{"formula": "TaGa", "sg": "Cmcm, no. 63", "xc": "r²SCAN", "crystal density [g/cm3]": 12.87, "mean nearest-neighbour (NN) spacing [angstrom]": 2.518, "length of lattice vector a [angstrom]": 3.497, "unit cell dimension b [angstrom]": 9.898, "unit-cell parameter c [angstrom]": 3.738, "⟨d⟩ from the Ga site to its 2 NNs [angstrom]": 2.419}
{"formula": "Hg2ZnSe3", "sg": "P3m1, no. 156", "case": "external pressure of 4 GPa", "xc": "HSE", "calculated energy gap [eV]": 0.50}
{"formula": "Mg2PbGeP4", "sg": "I-4, no. 82", "xc": "BLYP", "hole effective mass mh* harmonically averaged over directions [m_e]": 0.185}
{"formula": "K2AcLaO4", "sg": "P2/m, no. 10", "xc": "MACE-MPA-0 (machine-learned potential)", "B0 [GPa]": 58}
{"formula": "NaCl-type strontium monoselenide", "case": "(001) in-plane biaxial strain of -2.4%", "xc": "r²SCAN", "V/N [Å^3/atom]": 29.7, "experiment": "unstrained SrSe (Fm-3m): volume 30.23 Å³/atom (diffraction)"}
{"formula": "PdAs2", "sg": "Pnnm", "xc": "r²SCAN", "crystal density [g/cm3]": 7.527, "mean nearest-neighbour (NN) spacing [angstrom]": 2.448, "length of lattice vector a [angstrom]": 4.875, "unit cell dimension b [angstrom]": 6.062, "unit-cell parameter c [angstrom]": 3.826, "⟨d⟩ from the As site to its 4 NNs [angstrom]": 2.491, "experiment": "PdAs2 (pyrite, Pa-3): density 7.94 g/cm³ (298 K)"}
{"formula": "Ni5AuSn6", "sg": "R-3, no. 148", "xc": "PET-OMat-S (machine-learned potential)", "V/N [Å^3/atom]": 18.4}
{"formula": "InGaAlBAs4", "sg": "I-4, no. 82", "xc": "GGA-PBEsol", "softest optical mode frequency at q = 0 (negative if unstable) [cm-1]": 80.65}